DFT-HSE06 run on ScAl3O6 (Pna21) finished: calculated band gap = 6.9 eV
r2SCANh run on ZnUO4 (Cmmm) finished: calculated band gap = 3.1 eV
DFT-HSE06 run on BeRh2O4 (Pnma) finished: calculated band gap = 2.9 eV
r2SCAN+rVV10 run on KLa4Ti12Bi18 (C2/m) finished: calculated band gap = 0.0 eV
G0W0 with spin-orbit coupling run on Be2GaAlSbAsTe2 (P21) finished: calculated band gap = 2.1 eV
DFT-r2SCAN run on Hf6Ta2PbSnB14 (P3m1) finished: calculated band gap = 0.0 eV
DFT-r2SCAN run on LaZrO2N (Pnma) finished: calculated band gap = 2.1 eV [measured: band gap 2.8 eV]
DFT-HSE06 run on Ba3Hf2O7 (I4/mmm) finished: calculated band gap = 5.2 eV
DFT-r2SCAN run on MnAu6Al2 (C2/m) finished: calculated band gap = 0.0 eV
rev-vdW-DF2 run on beta-InSe finished: calculated band gap = 0.0 eV [measured: band gap 1.34 eV (as the energy of the lowest free exciton, at 17 K, by optical absorption, on a single crystal)]
DFT-HSE06 run on Mg2Zn7InSbTeO16 (C2221) finished: calculated band gap = 3.3 eV
r2SCAN+rVV10 run on In2SeS2 (P-3m1) finished: calculated band gap = 1.2 eV
r2SCAN+U run on W(AsO3)(AsO4) (P213) finished: calculated band gap = 3.0 eV
DFT-r2SCAN run on Cu2W2O7 (P-1) finished: calculated band gap = 1.4 eV
DFT-HSE06 run on LaHfTaO6 (Pmn21), no spin finished: calculated band gap = 4.8 eV
DFT-HSE06 run on MgSn5Si4Te12 (P312) finished: calculated band gap = 0.3 eV